{"formula": "Hg2SSe", "sg": "P3m1", "xc": "DFT (PBEsol)", "mean atomic volume [Å^3/atom]": 27.2}
{"formula": "hexagonal Ge", "sg": "P6_3/mmc, #194", "xc": "PET-MAD-S 1.6 (machine-learned potential)", "mean atomic volume [Å^3/atom]": 19.0, "observed": "Ge (Fd-3m): volume = 22.64 Å³/atom (298 K, diffraction)"}
{"formula": "ZrB2", "sg": "Cmmm", "xc": "DFT (PBE)", "mean atomic volume [Å^3/atom]": 10.3, "observed": "ZrB2 (P6/mmm): volume = 10.18 Å³/atom (diffraction)"}
{"formula": "NaSnN", "sg": "P63mc", "xc": "DFT (PBEsol)", "mean atomic volume [Å^3/atom]": 17.3, "observed": "volume = 17.44 Å³/atom (220 K, diffraction)"}
{"formula": "tetragonal Cs2HgO2", "sg": "I4/mmm, #139", "xc": "DFT (PBE)", "mean atomic volume [Å^3/atom]": 29.9, "observed": "volume = 27.46 Å³/atom (diffraction)"}
{"formula": "orthorhombic ZnScGaO4", "sg": "Imma, #74", "xc": "MACE-MPA-0+D3(BJ) (machine-learned potential)", "mean atomic volume [Å^3/atom]": 11.4}
{"formula": "half-Heusler ZrCoBi", "xc": "SevenNet-0 (machine-learned potential)", "mean atomic volume [Å^3/atom]": 20.4}
{"formula": "orthorhombic Cr2TaNbO8", "sg": "Imm2, #44", "xc": "MACE-MPA-0 (machine-learned potential)", "mean atomic volume [Å^3/atom]": 11.3}
{"formula": "cubic W5Au3", "sg": "Im-3m, #229", "xc": "DFT (r2SCAN)", "mean atomic volume [Å^3/atom]": 16.4}
{"formula": "rhombohedral GaS", "sg": "R-3m, #166", "xc": "PBE+D3(BJ)", "mean atomic volume [Å^3/atom]": 21.5, "observed": "GaS (P63/mmc): volume = 21.57 Å³/atom (diffraction)"}
{"formula": "zinc-blende InSb", "sg": "F-43m", "xc": "SevenNet-l3i5 (machine-learned potential)", "mean atomic volume [Å^3/atom]": 36.7, "observed": "volume = 34.12 Å³/atom (diffraction)"}
{"formula": "beta-SbO2", "sg": "C2/c, #15", "xc": "DFT (PBEsol)", "mean atomic volume [Å^3/atom]": 12.9, "observed": "volume = 12.66 Å³/atom (diffraction)"}